| crystal | symmetry | case | lab value | functional | remark | result |
|---|---|---|---|---|---|---|
| HfTi$_2$C$_3$ | No. 12 | - | - | DFT-PBE | - | shortest Ti–neighbor distance in the first coordination shell 2.148 Å; longest Ti–neighbour distance in the first coordination sphere 2.245 Å |
| PtHg$_2$ | No. 123 | uniaxial strain ∥ [110]: -3% | - | DFT-PBEsol | - | N(E) within ~0.2 eV of E$_F$ 0.330 states/eV per atom; strain energy per atom 1.801 meV atom⁻¹; σ (uniaxial, tension positive) -0.981 GPa |
| cadmium tin phosphide | No. 160 | - | - | PET-OMAD-S (machine-learned potential) | - | isotropic shear modulus μ (Hill approximation) 22.47 GPa; polycrystalline Young's modulus (Hill) 59.82 GPa; elastic constant C$_{11}$ 96.81 GPa; elastic constant C$_{12}$ 51.82 GPa; elastic constant C$_{13}$ 34.10 GPa; elastic constant C$_{33}$ 99.20 GPa |
| ordered As$_2$Se$_{1.5}$S$_{1.5}$ | - | nanosheet, uniaxially strained by +2% along a shortest lattice vector | - | DFT (r2SCAN) | doubtful | harmonic average of the effective mass of holes over crystal directions 1.245 mₑ |
| PdH | Fm-3m | -0.8% biaxial strain in the (001) plane | unstrained PdH (Fm-3m): volume 8.12 Å³/atom (diffraction) | MACE-MPA-0 (machine-learned potential) | - | mean atomic volume 9 Å3/atom |
| TmNiSn$_4$ | No. 65 | - | - | DFT-PBE | - | formation energy per atom -0.3 eV atom⁻¹ |
| ordered ZnSi$_{0.5}$Ge$_{0.5}$N$_2$ | No. 7 | biaxially strained by -1% in the (001) plane | - | DFT-PBEsol | - | a 5.058 Å; length of lattice vector b 5.289 Å; c 8.126 Å; crystal density 5.603 g/cm^3; average nearest-neighbour interatomic distance 1.826 Å; shortest Zn–neighbor distance in the first coordination shell 2.008 Å |
| Cd$_4$CuGaO$_6$ | No. 10 | under 3 GPa pressure | - | DFT-PBEsol | - | a 5.524 Å; length of lattice vector b 3.227 Å; c 7.918 Å; crystal density 7.995 g/cm^3; average nearest-neighbour interatomic distance 2.148 Å; shortest Ga–neighbor distance in the first coordination shell 1.929 Å |
| Mg$_2$Cd$_3$HgTe$_6$ | No. 8 | biaxially strained by +1% in the (100) plane | - | MACE-MPA-0 (machine-learned potential) | - | strain energy per atom 0.753 meV atom⁻¹; average in-plane normal stress (+ tensile, − compressive) 0.332 GPa |
| Mn$_2$NCl | No. 156 | - | - | DFT-PBE | - | N(E) within ~0.2 eV of E$_F$ 0.802 states/eV per atom; average electron speed at the Fermi level 1.857 10⁵ m/s; spin polarization near the Fermi level 63.90 %; max. atomic spin moment m$_s$ 2.529 μ_B |
| fluorite-type cobalt disilicide | - | biaxially strained by +2% in the (001) plane | unstrained CoSi2 (Fm-3m): volume 12.87 Å³/atom (diffraction) | DFT-PBEsol | - | mean atomic volume 13 Å3/atom |
| CsCl-type ruthenium monosilicide | No. 221 | - | - | PET-OMat-S (machine-learned potential) | - | isotropic shear modulus μ (Hill approximation) 117.8 GPa; polycrystalline Young's modulus (Hill) 305.2 GPa; elastic constant C$_{11}$ 493.7 GPa; elastic constant C$_{12}$ 126.0 GPa; elastic constant C$_{44}$ 86.76 GPa; VRH Poisson's ratio 0.295 |